rocksalt NbN
functional: AM05
density of states N(E) averaged over approximately E_F ± 0.2 eV: 0.481 states/eV per atom
Voigt–Reuss–Hill shear modulus: 137.9 GPa
E_Hill: 363.9 GPa
elastic modulus C11: 711.9 GPa
elastic modulus C12: 147.0 GPa
elastic modulus C44: 81.53 GPa
experimental value: shear modulus = 165 GPa (Voigt average of elastic constants measured by neutron scattering), Young's modulus = 360 GPa (cubic, 298 K), C11 = 608 GPa (295 K, neutron scattering), C12 = 134 GPa (295 K, neutron scattering), C44 = 117 GPa (295 K, neutron scattering)

Al2NP (P3m1), -2% biaxial strain in the (11-20) plane
functional: PBE+D3(BJ)
calculated E_gap: 0.0 eV

LiIn3O2 (No. 166)
functional: PBEsol
E_f: -0.7 eV per atom

AlCoPtNi (No. 47), uniaxially strained by +1% along [001]
functional: PBEsol
lattice parameter a: 3.600 angstrom
length of lattice vector b: 3.656 angstrom
length of lattice vector c: 3.741 angstrom
mass per unit volume: 11.45 g/cm3
mean NN distance: 2.566 angstrom
d_min(Al–first shell): 2.566 angstrom

Al2AsSb (No. 160)
functional: PBE
hole conductivity effective mass (directional harmonic mean): 0.188 m_e

Sn4Se5S3 (No. 8), uniaxially strained by +3% along [001]
functional: PBE+D3(BJ)
calculated E_gap: 0.7 eV

Sn2GeSi (No. 115), under uniaxial strain of +1% in the [110] direction, other dimensions fixed
functional: r2SCAN
E_strained − E_unstrained: 0.730 meV per atom
uniaxial stress (+ tensile, − compressive): 0.965 GPa

BaCu2PI (No. 107)
functional: PET-OMat-S+D3(BJ) (machine-learned potential)
lowest optical phonon frequency at Γ (imaginary shown as negative): 34.07 1/cm

Sc5AlN6 (C2/m), +1% uniaxial strain along [100]
functional: SevenNet-0+D3(BJ) (machine-learned potential)
mean atomic volume: 11 Å³/atom

SnPb5C4Ge2 (No. 156), at 2 GPa
functional: PBEsol
mean atomic volume: 21 Å³/atom

Ge3Sn (No. 115)
functional: PW91
remark: doubtful
density of states N(E) averaged over approximately E_F ± 0.2 eV: 0.065 states/eV per atom

Cu2Ga2SSe3 (No. 156)
functional: optB88-vdW
mean atomic volume: 22 Å³/atom